First-principles data

crystal  space group  case  method  remark  top zone-centre optical mode [1/cm]  experiment
Ta₂NbWC₃  R3m  -  PET-OMat-S (machine-learned potential)  without LO-TO splitting  657  -
Zn5S4Te  P3m1  -2% uniaxial strain along [1-100]  DFT-PBEsol  without LO-TO splitting  338  -
VNiSi  Imma  -  DFT-PBEsol  without LO-TO splitting  587  -
CH₄  I-43m  at 1.5 GPa  vdW-DF3-opt2  without LO-TO splitting  3099  -
Hf2Ti2C  P-3m1  -  MACE-MPA-0 (machine-learned potential)  without LO-TO splitting  458  -
tetragonal MoO₂  -  -  MACE-MPA-0 (machine-learned potential)  without LO-TO splitting  601  MoO2 (monoclinic, P21/c): highest zone-centre phonon 740 cm⁻¹ (film, Raman spectroscopy)
Y₃Ru₂Zn  P4/mmm  -  DFT-PBEsol  without LO-TO splitting  214  -
WMo₃Se₈  P-6m2  -  HSE06+D3(BJ)  without LO-TO splitting  378  -
KHCl₂  I4/mcm  -  DFT-PBEsol  without LO-TO splitting  1046  -
CsNaMoCl₆  P312  -2.4% biaxial strain in the (0001) plane  MACE-MPA-0 (machine-learned potential)  without LO-TO splitting  308  -
SrHfNb2O8  P-3m1  -  DFT-r2SCAN  without LO-TO splitting  956  -
In₂Al₄P₃As₃  P3m1  -  PET-OMAD-S (machine-learned potential)  without LO-TO splitting  443  -
Ta₃Cr  P4/mmm  -  DFT-PBEsol  without LO-TO splitting  258  -
Pb₄ZnCuO₆  C2/m  -  DFT-PBEsol  without LO-TO splitting  538  -
In₄BiSb₃  P-43m  +2.4% uniaxial strain along [001]  vdW-DF2  without LO-TO splitting  138  -
BaCaCdSe₃  Cmcm  on the lattice of BaCaCdS3  DFT-r2SCAN  without LO-TO splitting  252  -